Calculated properties

| Compound | Space group | System | experiment | Theory | Volume [Å³ per atom] |
|---|---|---|---|---|---|
| TaReS₄ | No. 187 | pressurized to 1 GPa | - | rVV10 | 18.8 |
| layered lithium cobaltate | - | - | volume = 8.04 Å³/atom (298 K, diffraction) | PBEsol | 7.9 |